Simulation summary

- cubic Rb₂Pb₂Te₃(110) in I2₁3: r²SCAN+rVV10 surface energy 0.32 J/m2
- Sc4ZrO in C2/c, (001) surface: r²SCAN+rVV10 work function 3.13 eV
- tetragonal NaNdO₂ in I4₁/amd: r²SCAN bulk modulus 93 GPa
- RaMo(PO4)2 in P-1: r²SCAN+U net magnetic moment 0.00 μB/atom
- trigonal Sc₂NCl₂ in P3̄m1: vdW-DF3-opt2 formation energy -2.24 eV/atom
- α-scandium, nonmagnetic calculation: r²SCAN volume 24.9 Å³/atom; vs measured: Sc (P63/mmc): volume 24.97 Å³/atom (diffraction)
- Zr2TiAl3 in P4/mmm: r²SCAN bulk modulus 112 GPa
- trigonal Er₂SbI₂ in P3̄m1: r²SCAN+D4 density 6.96 g/cm³, energy above competing phases -37 meV/atom, states at Fermi level 0.27 per eV per atom